| Crystal | Space group | Case | Theory | Remark | Result | expt. |
|---|---|---|---|---|---|---|
| In3Al3P5Sb | Cm, #8 | neutral Li interstitial defect, calculated in a cell of 36 atoms | TASK | - | calculated max. energy gap near E_F 1.671 eV; calculated E_LUMO − E_HOMO 0.000 eV | - |
| alpha-cristobalite GeO2 | P41212, #92 | Li substituting for Ge, 1 in every 8 substituted | HISS | - | calculated max. energy gap near E_F 3.586 eV; calculated E_LUMO − E_HOMO 0.318 eV; net spin magnetisation per cell 1 μB; highest spin magnetic moment among all atomic sites 0.427 μB | undoped GeO2 (amorphous): optical gap 5.6 eV (absorption edge, fused glass) |
| Na2NiVF7 | Imma, #74 | - | HISS | not the ground state | calculated max. energy gap near E_F 5.061 eV; calculated E_LUMO − E_HOMO 5.061 eV; highest spin magnetic moment among all atomic sites 1.815 μB | - |
| Mg2ZnS2Se | Cmc21, #36 | Bi substituting for Zn, 1 in every 8 substituted | HISS | - | calculated max. energy gap near E_F 1.575 eV; calculated E_LUMO − E_HOMO 1.379 eV; net spin magnetisation per cell 1 μB; highest spin magnetic moment among all atomic sites 0.326 μB | - |
| ordered GaP0.5As0.5 | Pmc21, #26 | Al substituting for Ga (site 4 of 4), with 12.5% aluminum | DD-RSH-CAM+SOC | - | calculated max. energy gap near E_F 1.916 eV; calculated E_LUMO − E_HOMO 1.916 eV | undoped GaP0.5As0.5 (alloy, F-43m): band gap 2.0 eV (300 K) |
| ordered Ga0.25Al0.75As0.5Sb0.5 | P-4m2, #115 | neutral missing Ga atom, calculated in a cell of 32 atoms | PBEsol | - | calculated max. energy gap near E_F 0.470 eV; calculated E_LUMO − E_HOMO 0.000 eV | - |
| MgCd3Zn2O6 | Pm, #6 | Al substituting for Zn (site 1 of 2), 1 in every 4 substituted | HSE06 | - | calculated max. energy gap near E_F 1.308 eV; calculated E_LUMO − E_HOMO 0.000 eV | - |
| Mg2Ge3O8 | P63mc, #186 | neutral missing O atom (next to 3 Ge and 1 Mg), calculated in a cell of 26 atoms | PBEsol | - | calculated max. energy gap near E_F 1.380 eV; calculated E_LUMO − E_HOMO 1.380 eV | - |